First-principles data

Calculations on the (110) face of cubic YbGa (Pm-3m) (7.5 Å thin film) with DFT (PBEsol) yield a γ_surf of 0.9 J/m².
Calculations on tetragonal indium monoantimonide (P4/nmm) with DFT (PBEsol) yield a volume of 28 Å3/atom. As measured, InSb (F-43m) has a volume of 33.85 Å³/atom (diffraction).
Calculations on tetragonal MgHfN2 (I41/amd) with r2SCAN0 yield a theoretical widest DOS gap near the Fermi level EF of 2.815 eV and a theoretical highest occupied to lowest unoccupied eigenvalue gap of 2.815 eV.
Calculations on the (100) surface of BaRh2Zn2 (I4/mmm) (9.0 Å film) with DFT (r2SCAN) yield a γ_surf of 1.1 J/m².
With DFT (r2SCAN), we obtain for a neutral oxygen monovacancy (next to 2 Nb) in trigonal Ba3Nb2TiO9 (P-3m1) (30-atom supercell, referenced to the pure elements) a formation energy E_f of 6.8 eV.
Calculations on the (11-20) face of hexagonal HfZrB4 (P6/mmm) (7.9 Å thin film) with BEEF-vdW (remark: doubtful: it includes the strain energy of another functional's geometry) yield a γ_surf of 3.7 J/m².
Calculations on a neutral sulfur monovacancy in rhombohedral Zr4P3S (R-3m) (calculated in a cell of 32 atoms) with HSEsol yield a DOS within ~0.4 eV of EF of 0.394 states/eV per atom.
With DFT (r2SCAN), we obtain for In substituting for Sn in NiSnSb (R-3m) (25% In) a lattice parameter a of 4.466 Å, a cell parameter along the c axis of 21.49 Å, a mean dopant-site bond length (CN = 4) of 2.738 Å and an atomic volume change ΔΩ/Ω0 of -0.925 %.
With DFT (r2SCAN), we obtain for a chromium substitutional on tin in rutile tin(IV) oxide (P42/mnm) (sublattice concentration 1/8) a total magnetic moment per cell of 2 μB and a max. atomic spin moment ms of 1.870 μB.
Calculations on Ga substituting for Si in SrPdAuSi2 (I-4m2) (1 in 10) with vdW-DF2 yield a substitution energy E_sub of -0.4 eV.
With hybrid DFT (HSE06), we obtain for the (001) face of tetragonal Cu2Al (I41/amd) (16.7 Å thin film) (remark: doubtful: it includes the strain energy of another functional's geometry) a γ_surf of 1.5 J/m².
Calculations on a neutral barium monovacancy in tetragonal BaYIn2 (P4/mmm) (32-atom supercell, referenced to the pure elements) with r2SCAN+SOC (remark: doubtful: it includes the strain energy of another functional's geometry) yield a formation energy E_f of 1.8 eV.